Task: estimate the OFR2 result for a neutral Co-on-Au antisite (8-fold site) in Co-Pd-Au-In compound CoPdAu2In [P3m1] (30-atom host supercell).
Answer: average DOS within approximately ±0.4 eV of the Fermi level 0.562 states/eV per atom, spin polarization near the Fermi level -4.96 %, M_tot per cell 1.986 μB and largest atomic spin magnetic moment 2.035 μB

Q: What does DFT-HSE06 give for HP2-SiS2?
A: The heat of formation is -0.72 eV/atom.
When SiS2 (Ibam) is measured, the formation enthalpy is -250.6 kJ/mol (298 K).

Q: What does HISS give for substitutional Pd on the Cu site in Sc-Rh-Au-Cu compound Sc4Rh2AuCu [R-3m] (1/4 substitution)?
A: The average DOS within approximately ±0.4 eV of the Fermi level is 0.423 states/eV per atom.

Q: What does DFT-HSE06 give for BaO6Br2 [C2/c]?
A: The volume per atom is 18.8 Å^3/atom.
Measurements on it find a volume of 17.99 Å³/atom (diffraction).

Q: What does DFT-HSE06 give for S substituting for O (site 2 of 4) in Sr3Sn2O7 [Cmcm] (1 in 14)?
A: The calculated largest Eg near the Fermi energy is 2.712 eV and the calculated energy of the lowest unoccupied state relative to the highest occupied state is 2.712 eV.

Task: estimate the DFT-PBEsol result for FeCoGa [I4mm].
Answer: c12 142.6 GPa, c13 169.3 GPa, c33 212.7 GPa, c44 124.8 GPa, largest atomic spin magnetic moment 2.244 μB and Poisson's ratio (Hill) 0.341

Task: estimate the r2SCAN+D4 result for Bi2O2Se(100) surface [C2/c] (film 4.1 angstroms in thickness).
Answer: EA 2.60 eV

Task: estimate the DFT-PBEsol result for a (010) film of RuIrCo3 (about 7 Å thick (on the ordered crystal's own axes), with Ni for the outermost Co).
Answer: work function Φ 5.14 eV